Calculated properties

SrPd4Si4 (I4/m) by DFT (r2SCAN) => average volume per atom 17.8 Å³ per atom
CsAgUTe₃ (Cmcm, no. 63) by r2SCAN+rVV10 => average volume per atom 35.7 Å³ per atom
Na₂MgCuH₅ (Cmc2₁, no. 36) by DFT (r2SCAN) => average volume per atom 11.4 Å³ per atom
Sr₂CrVO₆ (Fm3̄m, no. 225) by r2SCAN+U => average volume per atom 11.3 Å³ per atom
Ti₄Ru₃Ga (P4/mmm, no. 123) by DFT (r2SCAN) => average volume per atom 14.7 Å³ per atom
C2HO2Cl3 (P21/c) by r2SCAN+rVV10 => average volume per atom 17.1 Å³ per atom [experiment: volume = 17.98 Å³/atom (105 K, diffraction)]
K2NaLiTe2 (Ibam) by r2SCAN+rVV10 => average volume per atom 31.9 Å³ per atom
Rb₂PuBr₄Cl₂ (C2/m, no. 12) by r2SCAN+U => average volume per atom 34.7 Å³ per atom
NaCaBeF₅ (C2/c, no. 15) by DFT (r2SCAN) => average volume per atom 13.5 Å³ per atom
Sc₄Rh₂Pd₃ (P3̄m1, no. 164) by DFT (r2SCAN) => average volume per atom 16.9 Å³ per atom
YPd₄In₈ (I4/mmm, no. 139) by DFT (r2SCAN) => average volume per atom 20.3 Å³ per atom
ThUO₄ (R3̄m, no. 166) by r2SCAN+U => average volume per atom 14.2 Å³ per atom
LaZrZn₄ (P6/mmm, no. 191) by DFT (r2SCAN) => average volume per atom 20.1 Å³ per atom
MgAgSn2 (P4/mmm) by DFT (r2SCAN) => average volume per atom 22.5 Å³ per atom
C14H11NO (P21) by r2SCAN+rVV10 => average volume per atom 9.8 Å³ per atom
Ba₃Pd₇Cu₂ (R3̄m, no. 166) by DFT (r2SCAN) => average volume per atom 19.8 Å³ per atom
Rb₂Zn₃BeF₁₂ (R3̄m, no. 166) by DFT (r2SCAN) => average volume per atom 13.6 Å³ per atom
K₄SrNp₃O₁₂ (Im3̄m, no. 229) by DFT (r2SCAN) => average volume per atom 16.1 Å³ per atom
LaMg₂PtIn (I4mm, no. 107) by DFT (r2SCAN) => average volume per atom 23.9 Å³ per atom
Cs₂YbF₅ (C2/m, no. 12) by DFT (r2SCAN) => average volume per atom 20.9 Å³ per atom
NbMnIr₂ (P4/mmm, no. 123) by DFT (r2SCAN) => average volume per atom 14.8 Å³ per atom
Fe₃Pu(BO₃)₄ (C2, no. 5) by r2SCAN+U => average volume per atom 10.2 Å³ per atom
Eu₂Tc₂O₇ pyrochlore by DFT (r2SCAN) => average volume per atom 12.6 Å³ per atom
GaP₃O₉ (Cc, no. 9) by DFT (r2SCAN) => average volume per atom 12.0 Å³ per atom
Zn2VO4 (C2/m) by r2SCAN+U => average volume per atom 10.4 Å³ per atom
Ti2NiCu (Pmm2) by DFT (r2SCAN) => average volume per atom 13.7 Å³ per atom
Ag₅Au₆Zn (C2/m, no. 12) by DFT (r2SCAN) => average volume per atom 17.1 Å³ per atom
La₂RhAl₇ (P4̄m2, no. 115) by DFT (r2SCAN) => average volume per atom 20.4 Å³ per atom
Ba₃Au₄Zn₇ (C2/m, no. 12) by DFT (r2SCAN) => average volume per atom 23.0 Å³ per atom
SrMgBe₂F₈ (C2/m, no. 12) by DFT (r2SCAN) => average volume per atom 12.4 Å³ per atom
LaUO₂I₂ (P4mm, no. 99) by r2SCAN+rVV10 => average volume per atom 25.6 Å³ per atom
Li₃Sc₂PuS₆ (C2/m, no. 12) by DFT (r2SCAN) => average volume per atom 19.1 Å³ per atom